Ca3ZnO4 [P4/mmm] by r²SCANh → calculated band gap 3.86 eV
melilite-type Ca<sub>2</sub>ZnGe<sub>2</sub>O<sub>7</sub> by HSE06 hybrid DFT → calculated band gap 4.96 eV
Ag2 Ga2 S1 Se3 [No. 5] by HSE06 hybrid DFT → calculated band gap 1.65 eV
Ag1 Ga2 Na1 O4 [No. 82] by HSE06 hybrid DFT → calculated band gap 2.48 eV
C3 Pb4 Tm10 [No. 139] by r2SCAN meta-GGA (remark: 4f levels left out) → calculated band gap 0.00 eV
Ga1 O6 Y3 [No. 148] by HSE06 hybrid DFT → calculated band gap 5.84 eV; vs observed: Ga1 O6 Y3 (Cmc21): band gap 5.49 eV (powder, UV-visible absorption)
Al1 Fe8 Nb3 [No. 156] by r2SCAN meta-GGA → calculated band gap 0.00 eV
calcite-type indium borate by r2SCAN meta-GGA → calculated band gap 3.58 eV; vs observed: band gap 5.4 eV (powder)
B4 W1 Y1 [No. 55] by G0W0 with spin-orbit coupling → calculated band gap 0.39 eV
As1 In3 Se4 Zn1 [No. 1] by HSE06 hybrid DFT → calculated band gap 1.67 eV
Cu1 La1 S1 Te1 [No. 14] by HSE06 hybrid DFT → calculated band gap 1.06 eV
stannite CuZn<sub>2</sub>InS<sub>4</sub> [No. 121] by DD-RSH-CAM with spin-orbit coupling → calculated band gap 2.70 eV
As1 Na2 Te3 [No. 14] by r²SCAN+rVV10 → calculated band gap 0.93 eV
SiS2-type beryllium chloride by HSE06+D3 → calculated band gap 7.88 eV
MgS2O7 [P-1] by HSE06 hybrid DFT → calculated band gap 7.87 eV
Cu2 Ga2 Se1 Te3 [No. 5] by HSE06 hybrid DFT → calculated band gap 1.34 eV
Ca1 Cs1 O3 Tl1 [No. 63] by r²SCAN0 → calculated band gap 3.73 eV
CaMgGeO<sub>4</sub> olivine by HSE06 hybrid DFT → calculated band gap 5.58 eV
Bi2 Ge1 Te4 [No. 160] by HSE06 hybrid DFT (remark: without spin-orbit coupling) → calculated band gap 0.57 eV; vs observed: Bi2 Ge1 Te4 (R-3m): band gap 0.2 eV
LiGaO2 [Pna21] by G0W0 with spin-orbit coupling → calculated band gap 6.20 eV; vs observed: band gap 5.2 eV
Ca1 Ge4 O12 Y2 [No. 125] by r²SCAN+rVV10 → calculated band gap 4.11 eV
half-Heusler ZrNiSn [F-43m] by r2SCAN meta-GGA → calculated band gap 0.61 eV; vs observed: band gap 0.45 eV (half-Heusler, single crystal, optical reflectivity with Kramers-Kronig analysis)
Cu2GaAlTe4 [I-4] by DD-r²SCANH with spin-orbit coupling → calculated band gap 1.34 eV; vs observed: Cu2GaAlTe4 (alloy, I-42d): band gap 1.65 eV (film, optical absorption)
Sc4GeTe4 [P41] by HSE06 hybrid DFT → calculated band gap 0.00 eV
Al2 Ge1 Mg1 N4 [No. 31] by G0W0 with spin-orbit coupling → calculated band gap 5.47 eV
ZnTi4N3 [P63/mmc] by r2SCAN meta-GGA → calculated band gap 0.00 eV
Cd1 Mg1 P4 Sn2 [No. 82] by HSE06+D3 → calculated band gap 1.92 eV
Hf1 O5 Sc2 [No. 62] by r2SCAN meta-GGA → calculated band gap 3.21 eV
Cd1 S1 Se4 Zn4 [No. 44] by HSE06 hybrid DFT → calculated band gap 2.24 eV
B2 Ba1 Na1 O6 Y1 [No. 148] by HSE06 hybrid DFT → calculated band gap 5.63 eV
CaHg2Se2S [Cmc21] by DD-r²SCANH with spin-orbit coupling → calculated band gap 1.73 eV
Fe8 Rh1 [No. 139] by r2SCAN meta-GGA → calculated band gap 0.00 eV